First-principles data

Cu2ZnO3 (space group I-4m2), temperature: 300 by Boltzmann equation in r2SCAN+U (remark: without scattering by spins) -> isotropically averaged lattice contribution to the thermal conductivity at room temperature (DFT+U, r2SCAN functional) 27.8 W/mK, smallest principal value of the lattice thermal conductivity tensor at room temperature from the Boltzmann transport equation with r²SCAN+U 8.60 W/mK, ratio of κph along the most conductive direction to that along the least conductive (300 K, Boltzmann equation, r²SCAN+U) 4.34
Pd3Ag2O9 (space group No. 71) by r2SCAN meta-GGA -> calculated electronic band gap 0.00 eV
In2Ho4O9 (space group No. 36) by the Hubbard-I limit (on PBEsol, with multiplets scaled to measurement) -> valence of the f ion in the Hubbard-I limit 3, energy cost of promoting an electron from the occupied bands into the f states within Hubbard-I 6.0 eV
SnCdK2TeSeS2 (space group No. 8) by r2SCANh -> calculated direct band gap 2.88 eV, calculated Eg^SOC 2.81 eV, ρ_calc 4.12 g/cc, energy above the convex hull of competing phases 27 meV per atom